LiMgN, thin (101)-oriented layer, thickness ≈ 12 Å, K substituted for the outermost Li | PBE | ionization energy 1.4 eV
ordered Sn₀.₅Si₀.₅O₂ (P2₁, No. 4), neutral O self-interstitial, supercell size: 24 atoms | HSE06@PBE | calculated largest energy gap near the Fermi level 3.353 eV | calculated E_LUMO − E_HOMO 3.353 eV
MgZn₂O₃ (Cm, No. 8), In-for-Zn substitution (site 1 of 4), dopant: In, 25% | PW91 | calculated largest energy gap near the Fermi level 0.899 eV | calculated E_LUMO − E_HOMO 0.000 eV [experiment: MgZn2O3 (alloy, P63mc): band gap = 3.99 eV (film, optical transmission)]
ordered Mg₀.₅Zn₀.₅Se (P3m1, No. 156), (11-20) surface plane, film 8.3 angstroms in thickness | PBEsol | electron affinity (EA) 3.8 eV
Al₃P₂As (P3m1, No. 156), (11-20) surface plane, film 3.9 angstroms in thickness | HSE06@PBE | calculated E_g 2.9 eV
Pt (Fm-3m, No. 225) | PW91 | intraband plasma frequency ω_p (isotropic average) 8.450 eV | product of resistivity and electron mean free path, averaged over directions 3.609 10⁻¹⁶ Ω m² [experiment: plasma energy = 5.15 eV (fcc, optical)]
HfWN₂ (P-6m2, No. 187), P-for-N substitution, 1-in-18 replacement | WC | average DOS within approximately ±0.4 eV of the Fermi level 0.349 states/eV per atom
cubic KBH4 (F-43m), (110) surface, 4.7 Å film | RPBE+D3 | electron affinity (EA) 1.4 eV
Rh3Pt (Pm-3m) | PBEsol | volume per atom 14 Å3/atom
ordered NbAs₀.₅P₀.₅ (Imm2, No. 44), (100) surface plane, film 10.2 angstroms in thickness | PBE | mean distance to the closest neighbouring atom 2.505 Å | extent of the slab's atomic coordinates along the surface normal 8.758 Å | shortest interatomic distance 2.380 Å
ordered Sn₀.₁₂₅Si₀.₁₈₇₅Ge₀.₆₈₇₅ (Pm, No. 6) | r²SCAN | enthalpy of mixing ΔH_mix from the Pm end members Sn₅Ge₁₁ and Si₅Ge₁₁ 21.80 meV atom⁻¹
InP, thin (001)-oriented layer, thickness t ≈ 14 Å | LDA | electron work function 4.9 eV
cubic V₃Si, neutral Si-on-vanadium antisite, in the silicon-rich limit, using a cell of 32 atoms | PET-MAD-S 1.6 (machine-learned potential) | formation enthalpy -0.3 eV
ordered Hf₀.₅Zr₀.₅O₂ (I-4m2, No. 119), (100) surface plane, film 6.0 angstroms in thickness | PBEsol | surface energy σ 1.0 J/m²
Zr₃NbC₄ (R-3m, No. 166), neutral missing C atom (next to 3 Nb and 3 Zr), supercell size: 32 atoms | PBEsol | average DOS within approximately ±0.4 eV of the Fermi level 0.259 states/eV per atom
ordered Ga₀.₅Al₀.₅As (Pmn2₁, No. 31), (100) surface plane, film 8.1 angstroms in thickness | r²SCAN | ionization energy 5.4 eV
SnSi2C3 (P3m1) | mBJ | calculated largest energy gap near the Fermi level 1.399 eV | calculated E_LUMO − E_HOMO 1.399 eV
ScVSi2 (Pmc21), (010) surface, 15.1 Å film | LDA (remark: doubtful: it includes the strain energy of another functional's geometry) | surface energy σ 2.2 J/m²
CuZnO₂ (Pmma, No. 51), (110) surface plane, film 3.9 angstroms in thickness | PBEsol | electron work function 5.2 eV
VMoC₂ (R-3m, No. 166), (10-10) surface plane, film 5.2 angstroms in thickness | PBEsol | average DOS within approximately ±0.2 eV of the Fermi level 0.613 states/eV per atom
Ti4PdPt3Si4 (P-43m) | PBE0 | calculated E_g 2.3 eV
ordered In₀.₅Ga₀.₅Te, neutral missing Te atom (next to 3 Ga) in a sheet, supercell size: 36 atoms | PBE+D4 | ionization energy 5.2 eV
TaAs₂ (C2/m, No. 12), (100) surface plane, film 16.2 angstroms in thickness | PBEsol | surface energy σ 1.7 J/m²
Ti₆C₅N (C2/m, No. 12), (010) surface plane, film 13.5 angstroms in thickness | r²SCAN | calculated E_g 0.0 eV